With GGA-PBEsol, we obtain for monoclinic Mg$_{3}$CdZn$_{4}$O$_{8}$ (space group Pm, #6) ([001]–[010] shear strain: +4.5%) a theoretical direct band gap of 1.201 eV.
Calculations on ZrCoBi (space group F-43m) (-1.5% uniaxial strain along [001], other dimensions held) with r²SCAN yield a theoretical direct band gap of 1.918 eV.
With rVV10, we obtain for GeSc4Te7 (space group P-3m1) a theoretical direct band gap of 1.036 eV.
With PBEsol+D3, we obtain for BiCl3 (space group C2/m) (on the lattice of BiBr3) a theoretical direct band gap of 3.102 eV.
With GGA-PBEsol, we obtain for triclinic In$_{5}$GaAs$_{2}$P$_{4}$ (space group P1, #1) a theoretical direct band gap of 0.379 eV.
Calculations on w-boron nitride with HSE06@PBE yield a theoretical direct band gap of 9.907 eV. In the lab, BN (hexagonal layered, P63/mmc) shows a smallest direct gap of 6.36 eV (film, 300 K, photocurrent excitation spectroscopy).
Calculations on tetragonal Mg$_{2}$ZnO$_{3}$ (space group I4/mmm, #139) with GGA-PBEsol yield a theoretical direct band gap of 3.318 eV.
Calculations on rhombohedral PZO (space group R3m, #160) with HSE06@PBE yield a theoretical direct band gap of 4.178 eV.
With GW (G₀W₀@PBE), we obtain for InGaAlN3 (space group P3m1) (+2.25% biaxial strain in the (0001) plane) a theoretical direct band gap of 1.406 eV.
With GGA-PBEsol, we obtain for beta-gallium(III) oxide (space group C2/m, #12) ((001) in-plane biaxial strain of +2.4%, no out-of-plane cell relaxation) a theoretical direct band gap of 1.832 eV. In experiments on unstrained Ga2O3 (β, C2/m), the smallest direct gap is 4.9 eV (ARPES).
With HSE06+D3(BJ), we obtain for trigonal InGa$_{3}$Al$_{2}$As$_{6}$ (space group P3m1, #156) a theoretical direct band gap of 1.109 eV.
Calculations on rhombohedral InAlP$_{2}$ (space group R3m, #160) ((0001) biaxial strain, ε = +2%) with vdW-DF-cx yield a theoretical direct band gap of 1.196 eV. Measurements on In0.5Al0.5P (zincblende random alloy, F-43m) find a smallest direct gap of 2.6 eV (film, low-temperature optical absorption).
With r²SCAN, we obtain for In3GaSe4 (space group P3m1) (-3% biaxial strain in the (0001) plane) a theoretical direct band gap of 1.328 eV.
Calculations on orthorhombic BaSrZrTiO$_{6}$ (space group Pmmm, #47) (under 8 GPa) with TPSS yield a theoretical direct band gap of 2.554 eV.
With GGA-PBEsol, we obtain for cubic magnesia (space group Fm-3m, #225) a theoretical direct band gap of 4.761 eV. Measurements on MgO (Fm-3m) find a band gap of 7.8 eV.
Calculations on rhombohedral NaInPI (space group R3m, #160) with HSE06@PBE yield a theoretical direct band gap of 1.886 eV.